First-principles data

According to LDA, wurtzite indium(III) nitride [P63mc, hexagonal] has a cell volume per atom of 15.0 Å³/atom. In the lab, it shows a volume of 15.39 Å³/atom (diffraction).

At the PBEsol level, TiPt2NiSi4 [Pm, monoclinic] shows a density of states N(E) averaged over approximately EF ± 0.2 eV of 0.582 states/eV per atom.

According to PBEsol, V2SnSiO8 [Imm2, orthorhombic] has a calculated density of 5.300 g/cc, an average nearest-neighbor distance of 1.842 Å, a lattice parameter a of 6.325 Å, a unit-cell edge length b of 6.326 Å, a cell parameter along the c axis of 5.899 Å and an average of the 6 shortest interatomic distances from the V site of 1.930 Å.

At the PET-OMat-S (machine-learned potential) level, HfNb3O8 [C2/m, monoclinic] shows a G_VRH of 82.52 GPa, an E_Hill of 218.9 GPa, an isotropic Poisson ratio (VRH) of 0.326, a polycrystalline longitudinal sound velocity of 7.018 km/s, a polycrystalline transverse sound velocity of 3.563 km/s and a ΘD (elastic) of 512.9 K.